Calculated properties

Within PBEsol, manganese (Mn) in P4132 is found to have an average DOS within approximately ±0.4 eV of the Fermi level of 1.475 states/eV per atom.
A two-dimensional structure of indium monoselenide (InSe) was studied in PBE, where its ionization potential equals 5.40 eV.
Ce2SnO6 in P-3m1 was studied in PBEsol, where its static dielectric constant equals 26.5.
CdZnSSe in R3m was studied in PBE, where its calculated E_gap equals 1.19 eV. Experimentally, Cd0.5Zn0.5S0.5Se0.5 (wurtzite, P63mc) has a band gap of 2.43 eV (film, 300 K, optical transmission).
Within r²SCAN, Sr2Mn2O5 in Pbam (remark: not the ground state; doubtful: the gap is so narrow that the bands may be crossed or inverted) is found to have a calculated E_gap of 0.10 eV.
Within MACE-MPA-0+D3(BJ) (machine-learned potential), SnPtS4 in P3m1 is found to have a min. optical phonon freq. at Γ (imag. as negative) of 23.10 cm^-1.
Within PBEsol, antiperovskite Ca3SbN (-2% uniaxial deformation along [110]) is found to have an E_strain of 3.567 meV/atom and a uniaxial tensile stress (negative in compression) of -2.613 GPa.
Within r²SCAN+rVV10, Na3V6N11 in P4bm (external pressure of 5 GPa) is found to have a hole conductivity effective mass (directional harmonic mean) of 1.473 m_e.
Within LDA, TaTi3Si4 in Pmmm is found to have a mean atomic volume of 14.2 Å³/atom.
TaNbP2 in Imm2 was studied in LDA, where its bulk elastic modulus equals 218 GPa.
La2MnTiS6 in Fm-3m was studied in PBEsol, where its mean atomic volume equals 19.4 Å³/atom.
Within PW91, Li2AgAuPd2O4 in Pmm2 is found to have a hole conductivity effective mass (directional harmonic mean) of 0.493 m_e.
Ag4SiCO6 in C2 was studied in HSE03, where its calculated Eg (direct) equals 2.055 eV.
La2SSe2 in P-6m2 ((10-10) biaxial strain, ε = +2.4%) was studied in GW (G₀W₀@PBE), where its calculated E_gap equals 2.01 eV.
Ce2Cl3Br3 in Pm was studied in PBE+D3 (remark: doubtful: it includes the strain energy of another functional's geometry), where its E_f equals -2.17 eV atom⁻¹.
MnGeO2 in P4mm was studied in rev-vdW-DF2, where its net magnetic moment μ equals 0.92 μB/atom.
La2ScTiO6 in P4/mmm (fixed La2ScAlO6 cell) was studied in PBEsol, where its average DOS within approximately ±0.2 eV of the Fermi level equals 0.361 states/eV per atom.
KNbO3 in Pm-3m (on the lattice of AgNbO3) was studied in PBEsol, where its mean distance to the closest neighbouring atom equals 2.138 Å and its average nearest-neighbor distance at the 12-coordinate K site equals 2.792 Å.
Within PBE+D3(BJ), NiClI in R3m (external pressure of 1 GPa) (remark: without LO-TO splitting) is found to have a maximum zone-center phonon frequency (no LO-TO splitting) of 226 cm^-1.
Within PBEsol, ZrSi2GeO8 in P-1 is found to have a conduction-band effective mass of 0.54 m_e.
Pb2HfTiO6 in P4/mmm (on the lattice of Pb2HfZrO6) was studied in revPBE, where its conduction-band effective mass equals 0.84 m_e.
Within PBE, a two-dimensional structure of MoSTe is found to have a unit-cell parameter a of 3.370 Å, a mean distance to the closest neighbouring atom of 2.535 Å, a separation of the outermost nuclei along the surface normal of 3.384 Å, a shortest bond length from Mo to its first coordination sphere of 2.438 Å and a maximum first-shell Mo–neighbour separation r_max of 2.730 Å.
Within SevenNet-0 (machine-learned potential), IrCo in R-3m is found to have a mean atomic volume of 12.7 Å³/atom.
B1 lutetium nitride ((001) biaxial strain, ε = +0.8%) was studied in PBEsol, where its mean atomic volume equals 13.1 Å³/atom. Measurements on unstrained LuN (Fm-3m) find a volume of 13.53 Å³/atom (diffraction).